DFT results

Compound; Symmetry; Functional; Result; measured
InSb-I; -; r2SCAN+rVV10; cell volume per atom 35 A^3/atom; volume = 34.12 Å³/atom (diffraction)
NaLi2Bi; Fm-3m; r2SCAN, of the electrons alone, at long wavelengths; "optical index n 3.112; double refraction 0.000"; -
RbC2O2; I4/mmm; DFT-r2SCAN; "theoretical density 2.64 g/cm^3; E_coh per atom 5.40 eV atom⁻¹"; -
YCoC; P42/mmc; DFT-r2SCAN; "−ε′/ε″ (450 nm) 0.00; optical reflectance for 450 nm light 45 %; reflectance difference between polarizations at 450 nm 5 points"; -
Ba6AuInN2; Amm2; DFT-r2SCAN; "theoretical density 5.83 g/cm^3; formation energy with respect to competing phases 111 meV per atom; E_coh per atom 3.29 eV atom⁻¹; Fermi-level density of states 0.67 per eV per atom"; -
SbPSe3; Cc; r2SCAN+rVV10 with independent particles and HSE06's gap; "IPA optical dielectric constant 11.80; spread of the absorption onset energy E_onset between polarisations 0.16 eV; abs. coeff. (589 nm) 18.64 per μm"; -
Mg2CoH6; Fm-3m; isotropic Eliashberg theory in PBEsol; isotropic Eliashberg Tc 17.4 K; -
inverse Heusler Fe2CoAl; -; DFT-r2SCAN; cell volume per atom 12 A^3/atom; -
MgSb2Te3I2; P-3m1; r2SCAN+rVV10; "theoretical density 5.50 g/cm^3; formation energy with respect to competing phases 6 meV per atom; E_coh per atom 2.76 eV atom⁻¹"; -
ZrTa3C4; P4/mmm; DFT-PBE; "theoretical density 12.21 g/cm^3; formation energy with respect to competing phases 24 meV per atom; E_coh per atom 8.42 eV atom⁻¹; Fermi-level density of states 0.32 per eV per atom"; -
Cs2HfCl6; P63mc; DD-r2SCANH with spin-orbit coupling; offset of the lowest direct gap above the band gap computed with DD-r²SCANH 0.00 eV; -
HfSbTe; P4/nmm; r2SCAN+D4; cell volume per atom 25 A^3/atom; -
tetragonal BaNi2P4; -; r2SCAN+rVV10; "highest plasma frequency ωp in any direction 3.71 eV; ratio of the largest to the intermediate principal plasma frequency 1.0"; -
LaGaSb2; C2221; r2SCAN+rVV10; net magnetization 0.0 μ_B/atom; -
MgZnAs4; F222; DFT-HSE06; theoretical Eg^dir 1.76 eV; -
CsAu3; R-3m; DFT-PBEsol; "theoretical density 9.90 g/cm^3; Fermi-level density of states 0.29 per eV per atom"; -